Calculated properties

With DFT-LDA, we obtain for Pd1 Pt1 Si2 (P4mm) (-1% uniaxial deformation along [100]) a calculated energy gap of 0.00 eV.
With r²SCAN, we obtain for Pt1 Si1 (P6_3/mmc) a stiffness matrix element C13 of 119.9 GPa, a stiffness matrix element C33 of 453.9 GPa, a stiffness matrix element C44 of 73.21 GPa, a Poisson's ratio (Hill) of 0.359, an isotropic aggregate V_P of 4.897 km/s and a S-wave velocity of the polycrystalline material of 2.299 km/s.
Calculations on NbTe2 (P-6m2) with r2SCAN+D3(BJ) yield a density of states within about 0.4 eV of the Fermi energy of 0.747 states/eV per atom.
With GGA-PBEsol, we obtain for Ag15 Cl3 P4 S16 (I-43d) (under biaxial strain of -3% in the (110) plane) (remark: without LO-TO splitting) a highest phonon wavenumber at q = 0 (without LO–TO splitting) of 540 cm⁻¹.
Calculations on HgCdSSe (P3m1) with r²SCAN yield a calculated energy gap of 0.23 eV.
With mBEEF, we obtain for Al1 Co4 Ti5 (P4/mmm) (under biaxial strain of -3% in the (110) plane) a spin polarization near the Fermi level of 44.22 % and a maximum local spin moment of 1.290 Bohr magnetons.
Calculations on VPbO2 (R-3m) with GGA-PBEsol yield an average volume per atom of 14.2 Å³/atom.
Calculations on CaLa2ZrO6 (R-3) with MS2 yield a formation energy of -3.53 eV atom⁻¹.
Calculations on Hg2 Mg5 Se3 Te4 (R3m) with PET-OMat-S+D3(BJ) (machine-learned potential) yield a lowest zone-center optical phonon frequency (negative if imaginary) of 13.14 cm⁻¹.
Calculations on C8H6Se2 (P21/c) (at 1 GPa) with MGGAC yield a hole effective mass (harmonic mean over directions) of 2.340 m0.
With r²SCAN, we obtain for ordered SnS0.6Te0.4 (Immm) a calculated density of 5.684 g/cm^3, a mean nearest-neighbour distance of 2.939 Å, a unit cell dimension a of 4.255 Å, a b of 6.098 Å, a length of lattice vector c of 21.28 Å and a mean distance d_avg of the 6 nearest atoms from the Sn site of 3.026 Å.
Calculations on Co2 Gd1 Ge2 (I4/mmm) (shear strain of +3% between the [001] and [100] directions) with r²SCAN (remark: doubtful: the result may have an error that comes from the set-up or the analysis) yield a maximum local spin moment of 7.154 Bohr magnetons.
With TASK, we obtain for RbCrS2O8 (P-3) (+3.6% shear strain between [0001] and [1-100]) a maximum local spin moment of 3.030 Bohr magnetons.
Calculations on Y5FeAg4 (P4/mmm) with MACE-MPA-0 (machine-learned potential) (remark: without LO-TO splitting) yield a highest phonon wavenumber at q = 0 (without LO–TO splitting) of 146 cm⁻¹.
In experiments on C10H7F2N3O (P-1), the volume is 10.66 Å³/atom (294 K, diffraction). With rVV10, we obtain for C10H7F2N3O (P-1) an average volume per atom of 9.9 Å³/atom.
Calculations on Fe1 Ni5 (Cmmm) (+4.5% uniaxial deformation along [001], cell otherwise fixed) with GGA-PBEsol yield a magnetic moment per atom of 0.98 Bohr magnetons per atom.